RhZn15 (No. 149), neutral C_{i}, 48-atom host supercell, Rh-rich regime | PBEsol | ΔEf 3.15 eV
gadolinium cuprate (Gd2CuO4) (No. 139), (100) surface, 3.9 Å thin film | HSEsol | magnetic moment 2.14 μ_B/atom
Sr2AlGeAs (No. 2), neutral V_{Sr} (8-fold site), periodic cell with 30 atoms | HSE06 | calculated largest gap near EF 0.864 eV | calculated occupied-unoccupied gap 0.864 eV
tetragonal double perovskite Cs2AgAuCl6 | optB88-vdW | average volume per atom 27.9 Å^3/atom; vs observed: volume 29.98 Å³/atom (diffraction)
TaPd5Zn4(110) slab (No. 123), 4.0 Å thin film | HSE06 (remark: doubtful: it includes the strain energy of another functional's geometry) | surface energy γ 1.60 J m-2
Ta4MoCr (P4/mmm), (110) surface, 6.7 Å film | r2SCAN+rVV10 | calculated VBM–CBM gap 0.00 eV
Sr2CaLaIr (P4/mmm), Mn substituting for Ir, 1 in 6 | r²SCAN | ΔE_sub 2.26 eV
ordered V3W0.5Mo0.5 (No. 38), Ta_{Mo}, 1 out of 4 | r2SCAN+rVV10 | DOS within ~0.4 eV of EF 1.273 states/eV per atom
BaCoSi2(100) slab (No. 59), 3.9 Å thin film | r²SCAN | electron work function 2.35 eV
TaPd8 (I4/mmm), (100) surface, 12.4 Å film | v2-sregTM | DOS within ~0.2 eV of EF 0.884 states/eV per atom
Hf3Ni4Si2 (P31m), neutral Hf vacancy, 27-atom cell, from the pure elements | r²SCAN | ΔEf 3.71 eV
MgLa2HfO6 (R-3) | HSE06 | calculated minimum direct band gap 6.371 eV | directionally averaged hole effective mass (harmonic mean) 1.049 m₀
Mn2CoAl (No. 216), Rh_{Co}, 1 out of 8 | r2SCAN0 | calculated occupied-unoccupied gap 0.000 eV | net spin magnetisation per cell 64 μ_B | max. atomic spin moment ms 3.833 μ_B
Ba2TeH2 (I4/mmm), (101) surface, 12.4 Å film | HSE06 | surface energy γ 0.49 J m-2
Zr3Ti2Pt (Cmmm) | MS-B86bl (remark: doubtful: it includes the strain energy of another functional's geometry) | enthalpy of mixing ΔH_mix from the Cmmm end members Ti5Pt and Zr5Pt 15.95 meV atom⁻¹
Ta2SnO6 (No. 12) | r2SCAN+rVV10 | directionally averaged hole effective mass (harmonic mean) 1.565 m₀